DFT results

Au2HgSnSeTe3 [Cm] was studied in DFT-PBEsol, where its lowest optical-branch frequency at the BZ center (negative for an imaginary mode) equals 14.01 cm⁻¹.
hexagonal LuPtP [P-6m2, #187] was studied in DFT-r2SCAN, where its lowest optical-branch frequency at the BZ center (negative for an imaginary mode) equals 48.23 cm⁻¹.
tetragonal Y6Ru4AgAu [I4/mmm, #139] was studied in DFT-HSE06, where its aggregate shear-wave velocity V_S equals 2.350 km/s and its Debye temperature from elastic constants equals 284.3 K.
tetragonal Hf2Si2TeSe [P4mm, #99] was studied in DFT-r2SCAN, where its density of states within about 0.2 eV of the Fermi energy equals 0.165 states/eV per atom, its G_H equals 45.72 GPa, its modulus of elasticity (Hill average) equals 105.6 GPa, its C11 equals 217.1 GPa, its C12 equals 42.04 GPa and its C13 equals 25.66 GPa.
As measured, unstrained SiC (24-layer polytype, R3m) has a volume of 10.37 Å³/atom (diffraction). Within TPSS, SiC [C2/m] (-1.2% uniaxial strain along [100]) is found to have a mean atomic volume of 10.8 Å3/atom.
Within DFT-PBEsol, rhombohedral MgLa2GeO6 [R-3, #148] (+2% uniaxial strain along [11-20]) is found to have an ε_s of 27.7.
Within rVV10, monoclinic Au2Ga2Se3S [Pm, #6] (on the lattice of Au2Al2Se3S) is found to have a lowest optical-branch frequency at the BZ center (negative for an imaginary mode) of 40.55 cm⁻¹.
Within DFT-r2SCAN, hexagonal SrPdSb [P63/mmc, #194] is found to have a mean atomic volume of 27.5 Å3/atom.